DFT results

* BiSb3O4Br4, antimony-site tin (Sn_Sb) (site 2 of 2) in a sheet, 1 in 6: DFT-LDA (remark: doubtful) electron affinity 5.87 eV
* BiSbSe2Te (#160), 2D form, 3 layers: DFT-LDA electron affinity 5.10 eV
* ordered Mg0.5Zn0.5O(11-20) (#156), 8.2 Å film: HSE06@PBE electron affinity 3.31 eV
* zinc-blende GaP(110) (#216), 9.7 Å film: DFT (PBEsol) electron affinity 4.46 eV; vs measured: electron affinity = 3.74 eV ((110) face, photoemission ionisation energy less the band gap)
* orthorhombic perovskite NaTaO3(001) (#62), 5.5 Å film: DFT (PBE) electron affinity 2.56 eV
* Sb2Se3 (Pnma), sheet, 2 layers: HSE06+D3(BJ) electron affinity 4.11 eV; vs measured: Sb2Se3 (Pnma): electron affinity = 4.15 eV
* As2Se3 (C2/m), sheet, 1 layer: revPBE+D3(BJ) electron affinity 4.21 eV
* CdI2-type MgI2 (P-3m1), sheet, 3 layers: r2SCAN+D3(BJ) electron affinity 2.46 eV